{"compound": "tetragonal ordered Hf₀.₅Zr₀.₅In₃", "space_group": "I4mm", "system": "superlattice with 1/1 periodicity", "method": "PET-OMat-S (machine-learned potential)", "volume [Å3/atom]": 22.9}
{"compound": "orthorhombic BaPt₂Ag₂Au", "space_group": "Cccm", "method": "AM05", "mean density of states in a window of roughly ±0.4 eV centred on EF [states/eV per atom]": 0.373}
{"compound": "chalcopyrite ZnSnAs2", "space_group": "I-42d", "method": "SCAN+rVV10", "remark": "doubtful: it includes the strain energy of another functional's geometry", "formation energy [eV per atom]": -0.18, "measured": "formation enthalpy = -58.6 kJ/mol"}
{"compound": "cubic TiCo", "space_group": "Pm3̄m", "method": "AM05", "remark": "doubtful: it includes the strain energy of another functional's geometry", "formation energy [eV per atom]": -0.39, "measured": "formation enthalpy = -82.6 kJ/mol (298 K, direct synthesis calorimetry)"}
{"compound": "TiCo2AsP", "space_group": "P3m1", "system": "3 + 3 superlattice", "method": "r²SCAN", "D_calc [g/cm3]": 6.606, "mean distance to the closest neighbouring atom [Å]": 2.273, "a-axis lattice constant [Å]": 3.678, "unit-cell parameter c [Å]": 17.49, "mean interatomic distance between phosphorus and its 4 nearest neighbouring atoms [Å]": 2.184, "mean interatomic distance between arsenic and its 4 nearest neighbouring atoms [Å]": 2.253}
{"compound": "orthorhombic Mo₄Co₂CuNi", "space_group": "Pmm2", "system": "superlattice with 2/2 periodicity", "method": "HSE06", "computed E_gap [eV]": 0.00}
{"compound": "orthorhombic Ir₂Co₃Ni₃", "space_group": "Pmm2", "system": "superlattice with 1/1 periodicity", "method": "HSE06", "magnetization M [Bohr magnetons per atom]": 1.25}
{"compound": "tetragonal NbPd", "space_group": "P4/nmm", "method": "PET-MAD-S 1.6 (machine-learned potential)", "formation energy [eV per atom]": -0.34}
{"compound": "monoclinic TaSeS", "space_group": "Cm", "method": "optB88-vdW", "mean density of states in a window of roughly ±0.4 eV centred on EF [states/eV per atom]": 0.483}
{"compound": "tetragonal ordered CoAlSi₀.₅Ge₀.₅", "space_group": "P4mm", "system": "superlattice with 1/1 periodicity", "method": "r²SCAN", "remark": "doubtful", "magnetization M [Bohr magnetons per atom]": 0.17}
{"compound": "In3GaTeSeS2", "space_group": "Pm", "system": "1 + 1 superlattice", "method": "GGA-PBEsol", "remark": "doubtful", "me* [m₀]": 0.33}
{"compound": "SrPdAu4", "space_group": "P-6m2", "method": "r²SCAN", "a-axis lattice constant [Å]": 5.614, "unit-cell parameter c [Å]": 4.559, "D_calc [g/cm3]": 13.11, "mean distance to the closest neighbouring atom [Å]": 2.865, "mean interatomic distance between palladium and its 6 nearest neighbouring atoms [Å]": 2.790}